{"formula": "NbCrTe4", "case": "nanosheet", "xc": "DFT (PBE)", "net spin moment [μB/atom]": 0.4}
{"formula": "NiAs-type MoN", "sg": "P63/mmc", "case": "-1.5% uniaxial strain along [0001]", "xc": "PET-OMAD-S (machine-learned potential)", "mean atomic volume [Å^3/atom]": 10, "expt.": "unstrained MoN (P63mc): volume = 10.01 Å³/atom (diffraction)"}
{"formula": "tetragonal ZrO2", "case": "-0.5% [001] uniaxial strain", "xc": "DFT (PBEsol)", "CBM effective mass [m_e]": 0.75}
{"formula": "ordered Ge0.25Sn0.75O2", "sg": "P2/m", "xc": "PBEsol+U", "mean atomic volume [Å^3/atom]": 12}
{"formula": "NbSSe", "sg": "P-6m2", "case": "-3% [0001] uniaxial strain", "xc": "GFN1-xTB (tight binding)", "density of states N(E) averaged over approximately E_F ± 0.4 eV [states/eV per atom]": 1.032, "strain energy E_s [meV/atom]": 8.271, "uniaxial stress (tension positive) [GPa]": -5.201}
{"formula": "Ga4Ru3", "sg": "C2/m", "xc": "PET-MAD-S 1.6 (machine-learned potential)", "mean atomic volume [Å^3/atom]": 16}
{"formula": "Ag3Ni", "sg": "Pm-3m", "case": "keeping the PtAg3 lattice", "xc": "EAM (force field)", "speed of sound (longitudinal, polycrystalline) [km s⁻¹]": 4.133, "polycrystalline shear wave velocity [km s⁻¹]": 2.002, "Debye temperature from elastic constants [K]": 266.2}
{"formula": "ordered AlAs0.5Sb0.5", "sg": "R3m", "case": "-0.5% isotropic strain within the (0001) plane", "xc": "DFT (PBEsol)", "mean atomic volume [Å^3/atom]": 26}